1. CuAgIn2S4 (copper silver indium sulfide) (P-4m2, tetragonal), periodic 1/1 multilayer: PBE+D3(BJ) (remark: doubtful: it includes the strain energy of another functional's geometry) formation energy from the elements -0.5 eV atom⁻¹
2. ZrSeTe, two-dimensional (2D) nanosheet: PBE+D3(BJ) formation energy from the elements -1.0 eV atom⁻¹
3. In (I4/mmm, tetragonal): r2SCAN DOS near E_F (about ±0.4 eV) 0.445 states/eV per atom, direction-averaged Drude plasma frequency 10.44 eV, basal-plane Drude plasma energy ħω_p 10.61 eV, c-axis unscreened plasma energy 10.07 eV, direction-averaged ρλ 7.377 10⁻¹⁶ Ω m², ab-plane ρ × λ 7.096 10⁻¹⁶ Ω m²; vs lab value: plasma energy = 10.9 eV (unrestricted Drude plus two-Lorentz fit)
4. TiMo2RuCN (Pmm2, orthorhombic), periodic 2/2 multilayer: rev-vdW-DF2 DOS near E_F (about ±0.4 eV) 0.565 states/eV per atom
5. ordered YSc0.5In0.5N2 (R-3m, rhombohedral), periodic 2/2 multilayer: LDA formation energy from the elements -1.6 eV atom⁻¹
6. CdInAlS4 (cadmium indium aluminum sulfide), two-dimensional (2D) nanosheet: RPBE+D3 calculated bandgap 1.2 eV
7. intermetallic PdPtCd4Zn2 (Pmm2, orthorhombic), periodic 2/2 multilayer: PBE calculated bandgap 0.0 eV
8. CaMgAsI (Pmm2, orthorhombic): PET-OMat-S (machine-learned potential) average volume per atom 37 Å³/atom
9. ordered Hf0.5Zr0.5Br1.5Cl1.5 (P31m, trigonal), periodic 1/1 multilayer: rev-vdW-DF2 (remark: doubtful) DOS near E_F (about ±0.4 eV) 0.303 states/eV per atom
10. ordered Ga0.75Al0.25P0.5Sb0.25As0.25 (Cm, monoclinic), periodic 1/1 multilayer: PBEsol (remark: doubtful: it includes the strain energy of another functional's geometry) formation energy from the elements -0.3 eV atom⁻¹
11. TiSnO4 (titanium tin oxide) (P-421m, tetragonal), periodic 4/4 multilayer: PBEsol average volume per atom 11 Å³/atom
12. intermetallic FePtNi2 (Pmm2, orthorhombic): EAM (force field) bulk elastic modulus 181 GPa
13. Ta6BSi2 (P-62m): PBE formation energy from the elements -0.4 eV atom⁻¹
14. PdCoGeSi (Pm, monoclinic): PBEsol formation energy from the elements -0.5 eV atom⁻¹
15. LaAg2 (P6/mmm): PBEsol elastic stiffness coefficient c33 48.04 GPa, elastic stiffness coefficient c44 24.73 GPa, VRH Poisson's ratio 0.352, polycrystalline longitudinal sound velocity 3.207 km/s, S-wave velocity of the polycrystalline material 1.533 km/s, Debye temperature from elastic constants 179.6 K
16. CoNiSi2Ge2 (R3m, rhombohedral), periodic 2/2 multilayer: PBE (remark: doubtful: the average over energy may be far from the value at the Fermi level itself, and can even change the other way) DOS near E_F (about ±0.4 eV) 0.268 states/eV per atom